GeSi$_{11}$C$_{2}$ (Cm), point defect V$_\text{Si}^{0}$ (site 11 of 11), pure-element reservoirs, 28-atom supercell by HSE06 hybrid DFT (remark: doubtful: it includes the strain energy of another functional's geometry) -> E$_{form}$ 2.83 eV
ZnPt$_{4}$Sc$_{5}$ (P4/mmm), point defect Au$_\text{Pt}$ (next to 5 Pt, 8 Sc and 1 Zn), sublattice concentration 1/16 by GGA-PBEsol -> energy of substitution 0.82 eV
monoclinic Zn4SeTeS2 (Cm) by HSE06 hybrid DFT (remark: doubtful: it includes the strain energy of another functional's geometry) -> enthalpy of mixing ΔH$_{mix}$ from the Cm end members Zn$_{4}$SeTe$_{3}$ and Zn$_{4}$SeS$_{3}$ 37.16 meV atom⁻¹
Sn$_{2}$LiNaBr$_{6}$ (R3), point defect Pb$_\text{Sn}$ (site 1 of 2), sublattice concentration 1/6 by DFT-LDA -> computed largest gap near E$_{F}$ 2.532 eV, computed ε(lowest unoccupied) − ε(highest occupied) 2.532 eV
GaFeMo (P$\bar{6}$2m) by r2SCAN meta-GGA -> lattice parameter along the a axis 6.996 Å, unit-cell parameter c 2.774 Å
Al$_{2}$GaN$_{3}$ (Cc) by HSE06 hybrid DFT -> computed E$_{gap}$ 4.57 eV; vs experimental value: Al2GaN3 (alloy, P63mc): band gap = 4.87 eV (film, optical transmittance and reflectance)
Sn$_{2}$FeNb$_{6}$ (P31m) by SOGGA11 -> DOS near E$_{F}$ (about ±0.4 eV) 0.801 states/eV per atom
TiSc$_{5}$As$_{6}$ (C2/m), point defect V$_\text{As}^{0}$ (site 1 of 2), simulation box of 36 atoms by DFT-LDA -> DOS near E$_{F}$ (about ±0.4 eV) 0.406 states/eV per atom